DFT results

## Cr2ZnB [P6_3/mmc, #194]
HSE06 results
remark: without LO-TO splitting
highest phonon wavenumber at q = 0 (without LO–TO splitting): 756 1/cm

## NaMgAsO4 [I-4, #82]
PET-OMat-S+D3(BJ) (machine-learned potential) results
GH: 17.68 GPa
E_Hill: 47.16 GPa
elastic tensor component C11: 79.25 GPa
elastic tensor component C12: 35.62 GPa
elastic tensor component C13: 38.61 GPa
elastic tensor component C33: 51.20 GPa

## HfRu2In [Immm]
r2SCAN results
a: 4.540 Å
lattice parameter b: 4.543 Å
c lattice constant: 6.423 Å
ρ: 12.42 g/cc
mean distance to the closest neighbouring atom: 2.780 Å
avg. distance from In to its 8 NNs: 2.781 Å

## ScInSb2S6 [R3m, #160]
evGW@r2SCAN results
calculated direct gap Eg,dir: 1.309 eV

## Ba6NaCd2In3 [Immm, #71], +2% (010) biaxial strain
PET-OMAD-S (machine-learned potential) results
wavenumber of the lowest-lying optical phonon at the Brillouin zone centre (negative if imaginary): 13.30 1/cm

## Te [R-3], at 1.5 GPa
HSE06 results
volumetric change: -12.84 %

## C11b Cr2Al [I4/mmm, #139]
HSE12 results
wavenumber of the lowest-lying optical phonon at the Brillouin zone centre (negative if imaginary): 275.8 1/cm

## BaNi2P2 [I4/mmm, #139]
r2SCAN+SOC results
calculated energy band gap: 0.00 eV
lab value: band gap = 0 eV (a metal, no gap)

## Al2BiSbO8 [Immm, #71]
MACE-MPA-0 (machine-learned potential) results
wavenumber of the lowest-lying optical phonon at the Brillouin zone centre (negative if imaginary): 82.45 1/cm

## KRbMg3GeP4 [P2], -2.4% uniaxial strain along [001]
LDA results
ΔE vs. the undeformed cell: 1.682 meV atom⁻¹
applied uniaxial stress (σ > 0 for tension): -0.912 GPa

## ZnAlSiN3 [P2_1, #4]
HSE06 results
ρ: 4.346 g/cc
mean distance to the closest neighbouring atom: 1.800 Å
a: 5.369 Å
lattice parameter b: 4.961 Å
c lattice constant: 5.377 Å
cell angle beta (conventional cell): 119.9 °

## Ti2TaGeSi5 [C2]
optB88-vdW results
electronic density of states near the Fermi level (within about 0.2 eV): 0.317 states/eV per atom

## YZrPt4Al2 [P-6m2, #187]
PBEsol results
mean atomic volume: 17.6 Å³ per atom

## FeCo4Pd [P3m1]
r2SCAN results
calculated energy band gap: 0.00 eV

## CuAl2-type iron digermanide, under an applied pressure of 9 GPa
HSE06 results
remark: doubtful; without LO-TO splitting
highest phonon wavenumber at q = 0 (without LO–TO splitting): 336 1/cm

## In4PAs3 [C2/m]
r2SCAN results
avg. distance from In to its 6 NNs: 2.820 Å